Simulation summary

Crystal, Space group, measured, Method, Result
β-brass (CuZn), "Pm3̄m, cubic", volume = 12.77 Å³/atom (diffraction), AM05, V/N 12.3 Å^3/atom
gamma-Si3N4, Fd-3m, "formation enthalpy = -776 kJ/mol (powder, oxide melt drop solution calorimetry)", OFR2, formation energy -1.03 eV/atom
C11b molybdenum disilicide, -, "formation enthalpy = -132 kJ/mol (298 K, Knudsen effusion)", r2SCAN+rVV10, formation energy -0.50 eV/atom
beta-SrCN2, R-3m, "volume = 17.12 Å³/atom (293 K, diffraction)", DFT (PBEsol), V/N 16.9 Å^3/atom